DFT results

VPO4·2H2O in P2_1/c, monoclinic by r²SCAN+U+rVV10 -> computed band gap 1.46 eV
HfZrB8 (hafnium zirconium boride) in Amm2, orthorhombic by r2SCAN -> computed band gap 0.00 eV
CLYC (CLYC) by HSE06 -> computed band gap 6.33 eV [expt.: band gap = 7.5 eV (estimate from optical spectroscopy)]
palladium phosphide sulfide in C2/c, monoclinic by HSE06 -> computed band gap 1.93 eV [expt.: PdPS (Pbcn): band gap = 1.4 eV (single crystal, 300 to 450 K, thermal gap, twice the activation energy, resistivity vs temperature)]